Crystal	Space group	System	experimental value	Method	Calculated largest energy gap near the Fermi level [eV]	Calculated ε(lowest unoccupied) − ε(highest occupied) [eV]
BaCuPS4	I-4	-	-	hybrid DFT (HSE06)	3.395	3.395
monoclinic wolframite scandium orthoniobate	-	Ir(Nb), 1 of 4 replaced	undoped ScNbO4 (monoclinic wolframite-type, P2/c): band gap = 4.8 eV (powder, UV-vis diffuse reflectance)	DFT (PBEsol)	1.595	0.000